Calculated properties

Q: What does HSE06 give for K3OI in P4/mmm?
A: The average volume per atom is 30.3 A^3/atom.
In the lab, K3OI (Pm-3m) shows a volume of 29.49 Å³/atom (diffraction).

Task: estimate the LDA result for tetragonal PdBaGe₃ in I4mm, No. 107.
Answer: average volume per atom 20.7 A^3/atom

Task: estimate the HSE06 result for rhombohedral FeFrF₆ in R-3, No. 148 (constrained to the FrOsF₆ lattice).
Answer: maximum atom-resolved spin moment 2.632 μ_B

Task: estimate the GGA-PBEsol result for orthorhombic LiInS₂ (lithium thioindate) in Pmn2₁, No. 31.
Answer: modulus of rigidity (Hill average) 14.43 GPa, Young's modulus (Voigt–Reuss–Hill average) 38.07 GPa, Poisson's ratio (Hill) 0.319, vL (polycrystal) 3.981 km/s and transverse elastic wave velocity in the polycrystal 2.052 km/s

Q: What does r²SCAN give for monoclinic LiHSe (lithium hydrogen selenide) in Cc, No. 9 (remark: without LO-TO splitting)?
A: The maximum zone-center phonon frequency (no LO-TO splitting) is 2363 cm^-1.

Q: What does LDA give for fluorite calcium fluoride (ε_biax = +1% in the (110) plane)?
A: The E_strained − E_unstrained is 1.332 meV per atom and the mean in-plane stress σ∥ (positive = tensile) is 1.630 GPa.

Q: What does HSE06 give for monoclinic Sn₃SeTe₂ in C2/m, No. 12?
A: The calculated energy band gap is 0.00 eV.

Task: estimate the r²SCAN result for Mg3CdO4 in Cmmm (at 15 GPa).
Answer: calculated energy band gap 3.47 eV